DFT results

Ca2Ir2Al7Cd (P2/m) by PBEsol -> Debye temperature derived from elastic moduli 345.5 K
GaAlP2 (C2/m) by GFN1-xTB (tight binding) -> Debye temperature derived from elastic moduli 370.1 K
LiBa2AgP2 (P-6m2) by r2SCAN -> Debye temperature derived from elastic moduli 294.0 K
LaNi2In (R-3m) by SevenNet-l3i5 (machine-learned potential) -> Debye temperature derived from elastic moduli 232.9 K
kotulskite (PdTe) by LDA -> Debye temperature derived from elastic moduli 207.2 K; vs expt.: Debye temperature 213 K (NiAs-type hexagonal, single crystal, calorimetric, low-temperature specific heat)
SmPdGe (Cmcm) by PET-OMat-S (machine-learned potential) -> Debye temperature derived from elastic moduli 241.6 K
Y3Co4As4 (Immm) by PBEsol -> Debye temperature derived from elastic moduli 396.2 K
Hf5C4O (Immm) by PBEsol -> Debye temperature derived from elastic moduli 534.0 K
Y4SnSbS2 (P2/m) by HSE06 -> Debye temperature derived from elastic moduli 318.5 K
L10 VIr (P4/mmm) by LDA -> Debye temperature derived from elastic moduli 428.6 K
Hf5Ir (C2/m), in the Ta5Ir lattice by r2SCAN -> Debye temperature derived from elastic moduli 246.2 K
MgZn2SSe2 (Imm2) by HSE06 -> Debye temperature derived from elastic moduli 291.1 K
Ba4SbTe2I (I4/mmm) by PBEsol -> Debye temperature derived from elastic moduli 167.3 K
ZrAl2N (Cmmm) by PBEsol -> Debye temperature derived from elastic moduli 518.9 K
Ta3Mo5 (Imm2) by PBEsol -> Debye temperature derived from elastic moduli 379.0 K
ZrTiNi2Si2 (P-4m2) by N12 -> Debye temperature derived from elastic moduli 523.0 K
Sr2PdH4 (I4/mmm) by LDA -> Debye temperature derived from elastic moduli 315.9 K
Mn3Sn (Pm-3m) by PBEsol (remark: not the ground state) -> Debye temperature derived from elastic moduli 302.8 K
MgZn3Se3Te (P3m1) by PBEsol -> Debye temperature derived from elastic moduli 242.0 K
Au4Li3 (Immm) by PBEsol -> Debye temperature derived from elastic moduli 218.4 K
Cd2MgWO6 (P2_1/c) by SevenNet-l3i5 (machine-learned potential) -> Debye temperature derived from elastic moduli 412.5 K
BeCdSe2 (I-42d) by SOGGA -> Debye temperature derived from elastic moduli 275.7 K
NbSe (P63/mmc) by PBEsol -> Debye temperature derived from elastic moduli 411.4 K
NiPd2CuSn4 (C2/m) by PBEsol -> Debye temperature derived from elastic moduli 255.9 K